Simulation summary

ScCuSTe (Pmm2), -2% uniaxial strain along [001] / r2SCAN meta-GGA (remark: without LO-TO splitting) / highest zone-center phonon frequency 373 cm⁻¹
platinum / SevenNet-0 (machine-learned potential) / volume 16 Å³ per atom [measured: volume 15.09 Å³/atom (diffraction)]